| Crystal | Space group | System | experiment | Theory | Remark | Result |
|---|---|---|---|---|---|---|
| Cu3LaAl2O6 | C2/m, #12 | - | - | PBE+U | - | V/N 12.7 Å^3/atom |
| half-Heusler ScNiSb | - | uniaxially strained by +2.4% along [001], zero transverse strain | - | DFT-PBEsol | - | calculated direct band gap 1.215 eV |
| TiTaNb2 | P4mm | on the lattice of TiTaW2 | - | DFT-PBEsol | - | resistivity ρ at 300 K 34.3 μΩ cm |
| matlockite PbFCl | - | - | volume = 20.31 Å³/atom (diffraction) | DFT-PBE | - | V/N 21.1 Å^3/atom |
| SrGaGeH | P3m1, #156 | - | - | DFT-PBE | - | calculated direct band gap 0.537 eV |
| w-AlN | - | under biaxial strain of -1% in the (0001) plane | - | DFT-PBEsol | doubtful: the result may have an error that comes from the set-up or the analysis | directionally averaged hole effective mass (harmonic mean) 0.758 mₑ |
| cubic GaSb | - | under biaxial strain of -1.2% in the (001) plane | - | DFT-PBE | - | V/N 29.6 Å^3/atom |
| CsCl-type RuSi | Pm-3m | - | - | DFT-PBEsol | without LO-TO splitting | highest optical phonon frequency at Γ 238 cm^-1 |
| rock-salt KCl | Fm-3m | at 4 GPa | KCl (rock salt, Fm-3m) at ambient pressure: band gap = 8.7 eV (mostly low-temperature values) | DFT-PBEsol | - | calculated energy band gap 5.62 eV |
| Cs2AgAsBr6 | Fm-3m | - | - | revTPSS | - | calculated energy band gap 0.82 eV |
| CrB-type VB | - | - | volume = 9.43 Å³/atom (diffraction) | DFT-PBEsol | - | V/N 8.9 Å^3/atom |
| TiVC2 | P-4m2, #115 | - | - | WC | - | density of states within about 0.2 eV of the Fermi energy 0.486 states/eV per atom; mean Fermi velocity ⟨vF⟩ 3.796 10⁵ m/s |